| crystal | symmetry | case | method | result | measured |
|---|---|---|---|---|---|
| Rb2BaO2 | Pbcn | - | r²SCAN | volume 25.6 Å³/atom | - |
| Sr3Ga2As4 | C2/c | - | Boltzmann equation in r²SCAN | relative coherence contribution to the lattice thermal conductivity at 300 K (BTE, r2SCAN) 12.12 %; lattice thermal conductivity anisotropy ratio κ_max/κ_min at 300 K (BTE, r2SCAN) 1.40; lowest principal lattice thermal conductivity at 300 K from the phonon Boltzmann equation with r2SCAN force constants 1.21 W m⁻¹ K⁻¹; mean relative phonon linewidth at 300 K (r2SCAN) 1.9 %; direction-averaged lattice contribution to the thermal conductivity at 300 K from Boltzmann transport theory at the r2SCAN level 1.53 W m⁻¹ K⁻¹ | - |
| Rh7B3 | P63mc | - | r²SCAN | volume 11.6 Å³/atom | - |
| In3S4 | Fd-3m | - | r²SCAN, with independent particles | film extinction coefficient at 365 nm 0.67; film refractive index at 365 nm 2.97 | - |
| double perovskite Ba2MnWO6 | Fm-3m | - | r²SCAN+U | bulk elastic modulus 135 GPa | - |
| InSiS3 | P-31m | - | ensemble Monte Carlo (on r²SCAN's valleys corrected by HSE06) | electron drift velocity reduction from E_peak to 2E_peak 33 %; maximum electron drift velocity 1.25 10⁷ cm/s; applied field needed to bring electrons to 90% of their highest drift velocity 54 kV/cm; Monte Carlo electron mobility along the field 260 cm2/V·s; electric field at peak electron drift velocity 72 kV/cm; average electron energy at 100 kV/cm 0.302 eV | - |
| LaMg4Ni | Pmma | - | r²SCAN | computed energy gap 0.00 eV | - |
| Ag3HfTe4 | P-43m | (310) surface | r²SCAN | surface formation energy 0.35 J/m2 | - |
| ZrFe3Si2 | P6/mmm | - | r²SCAN | density 6.44 g/cm3; energy relative to the most stable decomposition products 4 meV/atom; crystal binding energy relative to isolated atoms 5.32 eV/atom; DOS at EF 0.44 per eV per atom | - |
| WNi9Ga2 | P4/mmm | - | r²SCAN | volume 11.2 Å³/atom | - |
| K2CuP | Cmcm | - | Boltzmann equation in r²SCAN | relative coherence contribution to the lattice thermal conductivity at 300 K (BTE, r2SCAN) 10.07 %; lattice thermal conductivity anisotropy ratio κ_max/κ_min at 300 K (BTE, r2SCAN) 1.31; lowest principal lattice thermal conductivity at 300 K from the phonon Boltzmann equation with r2SCAN force constants 1.53 W m⁻¹ K⁻¹; average phonon broadening relative to mode frequency at 300 K from the BTE with the r2SCAN functional 3.12 %; r2SCAN direction-averaged lattice thermal conductivity κL at 300 K 1.76 W m⁻¹ K⁻¹ | - |
| FeGa | R-3m | - | r²SCAN | volume 13.3 Å³/atom | volume 13.33 Å³/atom (diffraction) |